First-principles data

- Ag: DFT (PBE) volume 17.8 Å³/atom; vs observed: volume = 17.05 Å³/atom (293 K, diffraction)
- TiCuPtAl in P4mm: SevenNet-l3i5 (machine-learned potential) volume 14.7 Å³/atom
- BaMgTe2O7 in Ama2, +1.5% uniaxial strain along [100]: DFT (PBE) volume 14.8 Å³/atom; vs observed: unstrained BaMgTe2O7 (Ama2): volume = 14.04 Å³/atom (296 K, diffraction)
- infinite-layer CaCoO2 in P4/mmm: DFT (PBEsol) volume 11.1 Å³/atom
- GdB6 in Pm-3m: MACE-MPA-0 (machine-learned potential) volume 10.0 Å³/atom; vs observed: volume = 9.93 Å³/atom (diffraction)
- BaCa2F6 in P-3m1, +0.8% biaxial strain in the (0001) plane: PET-OMAD-S+D3(BJ) (machine-learned potential) volume 15.1 Å³/atom
- K5NaS3 in P-62m: SevenNet-0 (machine-learned potential) volume 33.9 Å³/atom
- Ba2Ru2N3F3 in Fmm2, +0.8% uniaxial strain along [100]: DFT (PBE) volume 19.6 Å³/atom
- ZrMoSiN in R3m: DFT (PBE) volume 14.5 Å³/atom
- WAl3 in I4/mmm: EAM (force field) volume 16.8 Å³/atom
- TaNbVSi6 in P2: SevenNet-l3i5 (machine-learned potential) volume 14.2 Å³/atom
- Mg2SSe in P3m1, -1% uniaxial strain along [0001]: r2SCAN+D3(BJ) volume 24.0 Å³/atom
- Ge2ZrTiO8 in P2, -0.75% biaxial strain in the (001) plane: rigid-ion Morse (force field) volume 11.5 Å³/atom
- NbMo in Cmmm: DFT (PBE) volume 16.8 Å³/atom
- BaHfO2 in R3m: DFT (PBEsol) volume 19.7 Å³/atom
- Hg3ZnS3Se in Pm: PET-MAD-S 1.6+D3(BJ) (machine-learned potential) volume 24.8 Å³/atom
- AlAsO4 in I-4, -1.6% biaxial strain in the (001) plane: DFT (PBE) volume 16.3 Å³/atom; vs observed: unstrained AlAsO4 (P3121): volume = 13.61 Å³/atom (173 K, diffraction)
- ScGa3C in Pm-3m: DFT (LDA) volume 15.5 Å³/atom
- NbW3Si8 in Cmmm, +1% uniaxial strain along [010]: MACE-MPA-0 (machine-learned potential) volume 13.8 Å³/atom
- LaGa2 in P6/mmm: PET-MAD-S 1.6 (machine-learned potential) volume 23.7 Å³/atom; vs observed: volume = 23.79 Å³/atom (diffraction)
- ZrWN2 in P-6m2, +1% uniaxial strain along [0001]: DFT (PBEsol) volume 10.8 Å³/atom
- NiAs2 in C2/c, +1% uniaxial strain along [001]: DFT (PBEsol) volume 17.1 Å³/atom; vs observed: unstrained NiAs2 (Pnnm): volume = 16.29 Å³/atom (diffraction)
- PbZnSSe in Pmm2: PET-OMat-S (machine-learned potential) volume 26.7 Å³/atom
- Cu4SnN4 in P-43m: DFT (PBE) volume 12.3 Å³/atom